Computed values

formula, symmetry, system, functional, remark, result, expt.
CdHgSTe, "R3m, #160", "point defect Se_Te, on 1 of 7 sublattice sites", PBEsol, -, substitution energy -0.4 eV, -
TaSSe, "P2₁/m, #11", "atomically thin sheet, 3 layers thick", rev-vdW-DF2, -, density of states within about 0.2 eV of the Fermi level 0.480 states/eV per atom, -
body-centered cubic molybdenum, -, "point defect Pt_Mo, on 1 of 32 sublattice sites", PBEsol, -, lattice constant a 3.127 Å; mean distance from the doped site to its 8 nearest neighbours 2.771 Å; change in volume per atom -0.073 %, -
rhodium platinum oxide (RhPtO₄), "Cmmm, #65", "(010)-oriented surface, film thickness 12.9 Å", PBE, -, mean distance to the nearest neighbour 1.981 Å; distance between the film's outermost nuclei 12.24 Å; shortest distance between two atoms 1.939 Å, -
PdNiGeSi, P21/m, "(010) surface, 5.1 Å film", PBEsol, -, theoretical band gap 0.0 eV, -
TiO2-II, Pbcn, "(001) surface, 4.9 Å film", LDA, -, ionization potential 7.2 eV, "TiO2 (P42/mnm): ionisation energy 7.57 eV (single crystal, (001) face, UPS work function plus XPS valence-band edge)"
MoRuN2, P63/mmc, "(11-20) surface, 7.2 Å film", PET-OMAD-S (machine-learned potential), -, surface energy 2.0 J/m2, -
V2PAsS6, Cm, "sheet, 2 layers", PBE+D3(BJ), doubtful, work function 4.8 eV, -
D019 Mg₃Sn, -, "(0001)-oriented surface, film thickness 7.7 Å", r2SCAN, -, mean distance to the nearest neighbour 3.133 Å; distance between the film's outermost nuclei 5.207 Å; shortest distance between two atoms 3.127 Å, -
Y3Sc5N8, Pmm2, "neutral N vacancy (site 1 of 6), 32-atom cell", PBEsol, doubtful, net spin moment of the cell 0.222 μB; largest spin moment on one atom 0.011 μB, -
magnesium iron fluoride (Mg₃FeF₈), "Cmmm, #65", "neutral point defect v_F (site 3 of 3), 24-atom supercell, referenced to the pure elements", PW91, doubtful: it includes the strain energy of another functional's geometry, formation energy 5.7 eV, -
HfSn₂Te₅Se, -, atomically thin sheet, PBEsol, -, theoretical band gap 0.0 eV, -
Fe-Co-Pt-Ni compound Fe₂CoPt₃Ni₂, "Fmm2, #42", -, PBEsol, -, formation energy -0.1 eV/atom, -
rutile tungsten(IV) oxide, "P4₂/mnm, #136", "(100)-oriented surface, film thickness 7.4 Å", LDA, -, surface energy 2.2 J/m2, -
magnesium zinc oxide (MgZn₂O₃), "Cmc2₁, #36", -, LDA, -, formation energy -2.0 eV/atom, -
titanium cobalt germanide (TiCo₆Ge₆), "P6/mmm, #191", -, LDA, -, density of states within about 0.4 eV of the Fermi level 0.858 states/eV per atom, -
titanium molybdenum nitride (TiMoN₂), "P3̄m1, #164", "(101̄0)-oriented surface, film thickness 7.4 Å", revPBE, -, density of states within about 0.2 eV of the Fermi level 0.565 states/eV per atom, -
HfPtS₂Se₂, "Pm, #6", "atomically thin sheet, 2 layers thick", r2SCAN+D3(BJ), -, electron effective mass 0.44 m_e, -
La-Pd-Pt compound La₉Pd₅Pt, "P1, #1", -, PBE, doubtful: it includes the strain energy of another functional's geometry, formation energy -0.7 eV/atom, -
cadmium germanium nitride, "P3m1, #156", "(112̄0)-oriented surface, film thickness 6.6 Å", MACE-MPA-0 (machine-learned potential), -, surface energy 0.7 J/m2, -
Nb₃CN₂, "P6̄m2, #187", "(112̄0)-oriented surface, film thickness 9.0 Å", PBE, -, surface energy 2.7 J/m2, -
platinum cobalt silicide (PtCo₂Si₆), "Immm, #71", "(001)-oriented surface, film thickness 5.7 Å", PBE, -, work function 4.8 eV, -
ordered Mg₁.₅Zn₀.₅In, "P6̄2m, #189", "(010)-oriented surface, film thickness 19.9 Å", PBE, -, density of states within about 0.2 eV of the Fermi level 0.399 states/eV per atom, -
2H-metallic silver, -, -, SevenNet-0 (machine-learned potential), -, volume 18 Å³/atom, volume 17.81 Å³/atom (diffraction)
WMoGeSi3, P4mm, -, PBEsol, -, volume 14 Å³/atom, -
alpha-zirconium, "P6₃/mmc, #194", "(0001)-oriented surface, film thickness 12.8 Å", optB88-vdW, -, density of states within about 0.2 eV of the Fermi level 1.252 states/eV per atom, -
B1 scandium(III) nitride, -, "(110)-oriented surface, film thickness 6.3 Å", PBEsol, -, theoretical band gap 0.9 eV, bulk ScN (Fm-3m): band gap 0.9 eV
RbBe₂BO₃F₂, "R32, #155", "neutral point defect v_Be, 36-atom supercell, referenced to the pure elements", r2SCAN+D3(BJ), -, formation energy 10.9 eV, -
TiSn₂S₃Se₃, "P3m1, #156", "point defect Bi_Sn (site 2 of 2), on 1 of 8 sublattice sites", SevenNet-0+D3(BJ) (machine-learned potential), -, substitution energy 1.0 eV, -
disilicon dinitride oxide, "Cmc2₁, #36", "(110)-oriented surface, film thickness 9.4 Å", RPBE, -, ionization potential 6.6 eV, -
elemental tantalum, "Im3̄m, #229", "(110)-oriented surface, film thickness 20.9 Å", PBEsol, -, density of states within about 0.2 eV of the Fermi level 1.302 states/eV per atom, -
FeSi-type ruthenium monosilicide, "P2₁3, #198", "(001)-oriented surface, film thickness 4.7 Å", WC, -, theoretical band gap 0.0 eV, bulk RuSi (P213): band gap 0.26 eV (electrical transport)